Crystal & Symmetry & Case & Theory & Remark & Volume [Å³/atom] & measured \\
\hline
Fe$_2$Co$_2$Pd$_3$ & R3m, no. 160 & - & EAM (force field) & - & 13.0 & - \\
Co$_3$AuNi$_4$ & Cm, no. 8 & - & PET-OMat-S (machine-learned potential) & - & 11.8 & - \\
YWO4 & I41/a & at 3 GPa & PET-OMat-S (machine-learned potential) & - & 12.1 & - \\
PdAl$_2$ & Fm$\bar{3}$m, no. 225 & at 8 gigapascals & PET-MAD-S 1.6 (machine-learned potential) & - & 16.2 & - \\
Rb2SnPbAsBi & Pm & - & hybrid DFT (HSE06) & - & 38.4 & - \\
gray As & R$\bar{3}$m, no. 166 & +1.5% axial strain in the [11$\bar{2}$0] direction & r2SCAN+rVV10 & - & 21.9 & unstrained As (R-3m): volume = 21.53 Å³/atom (diffraction) \\
Ba2BiTaO6 & R-3 & at 4 GPa & DFT (PBEsol) & - & 15.2 & - \\
PtNiPb$_2$O$_6$ & R3, no. 146 & - & DFT (PBEsol) & doubtful & 12.0 & - \\
TaV$_2$Mo$_3$ & I4/mmm, no. 139 & - & DFT (PBEsol) & - & 14.8 & - \\
Co$_3$Pt$_2$PdNi$_2$ & Pmmm, no. 47 & - & DFT (r2SCAN) & - & 12.6 & - \\
ordered Sn$_{0.6}$Si$_{0.4}$ & R$\bar{3}$m, no. 166 & - & vdW-DF3-opt1 & - & 28.9 & - \\
MnNi$_3$Al$_2$ & P4/mmm, no. 123 & - & SevenNet-l3i5 (machine-learned potential) & - & 11.8 & - \\
ordered Cd$_{0.5}$Zn$_{0.5}$CuO$_2$ & Imm2, no. 44 & - & r2SCAN+rVV10 & - & 12.5 & - \\
Hf$_3$WSi$_2$C$_6$ & P3m1, no. 156 & - & BEEF-vdW & - & 13.7 & - \\
K$_2$HgTiSe$_4$ & I$\bar{4}$2m, no. 121 & - & hybrid DFT (HSE06) & - & 28.1 & - \\
NaO$_2$Cl & Cmcm, no. 63 & - & vdW-DF2 & - & 16.0 & - \\
2H-TaTe2 & P63/mmc & - & r2SCAN+D3(BJ) & - & 27.4 & TaTe2 (C2/m): volume = 26.32 Å³/atom (diffraction) \\
Pt5SnSb & P4/mmm & at 6 GPa & SevenNet-l3i5 (machine-learned potential) & - & 17.6 & - \\
CGe$_{14}$Si & P3m1, no. 156 & - & PET-OMat-S (machine-learned potential) & - & 22.2 & - \\
GePb$_8$C$_3$ & P3m1, no. 156 & -1% equibiaxial strain in (0001) & r2SCAN+rVV10 & - & 25.6 & - \\
Ta$_3$Au & Cmmm, no. 65 & at 8 gigapascals & TPSS & - & 17.1 & Ta3Au (Pm-3n) at ambient pressure: volume = 17.78 Å³/atom (diffraction) \\
Zn$_3$Sb$_2$ & R$\bar{3}$c, no. 167 & - & DFT (PBEsol) & - & 21.4 & - \\
BaEuAg$_2$Cu$_2$Ge$_4$ & C222, no. 21 & - & DFT (PBEsol) & - & 19.7 & - \\
YCuTe$_2$ & C2/m, no. 12 & - & PET-OMAD-S (machine-learned potential) & - & 26.5 & - \\
KHBr2 & I4/mcm & - & hybrid DFT (HSE06) & - & 28.9 & - \\
Nb$_2$Mo$_5$ & C2/m, no. 12 & - & hybrid DFT (HSE06) & - & 16.0 & - \\
TaCu$_2$ & I4/mmm, no. 139 & - & optB88-vdW & - & 14.1 & - \\
FeCoPd4Mn10 & C2/m & - & DFT (r2SCAN) & doubtful: it relaxed to a cell whose proportions differ from the given one's by over 8% & 14.5 & - \\
In & I4/mmm & +3% uniaxial strain along [001] & PET-OMat-S (machine-learned potential) & - & 27.4 & unstrained In (I4/mmm): volume = 26.02 Å³/atom (diffraction) \\
CsIBr & Cm, no. 8 & - & DFT (r2SCAN) & - & 52.9 & - \\
KTlI$_2$ & R$\bar{3}$m, no. 166 & - & DFT (LDA) & - & 39.2 & - \\
ordered Ba$_{2.5}$Sr$_{0.5}$LaCd$_4$ & I4/mmm, no. 139 & - & hybrid DFT (HSE06) & - & 36.0 & - \\